Computed values

the β-Si₃N₄ (0001) surface (5.9 Å thick) was studied in HSE06@PBE, where its computed min. direct gap equals 3.639 eV. Experimentally, bulk Si3N4 (cubic spinel, Fd-3m) has a band gap of 4.8 eV (powder, soft X-ray absorption and emission spectroscopy).

Na₂SeO (No. 123) was studied in DFT-PBE, where its electronic density of states near the Fermi level (within about 0.2 eV) equals 0.703 states/eV per atom and its average vF equals 4.129 10⁵ m/s.

the PtCoSi₂ (001) surface (No. 4) (4.8 Å thick) was studied in DFT-PBEsol, where its work function equals 5.05 eV.

Within DFT-PBEsol, BiBa₂SbO₆ (No. 123) (remark: doubtful) is found to have an electronic density of states near the Fermi level (within about 0.4 eV) of 0.140 states/eV per atom.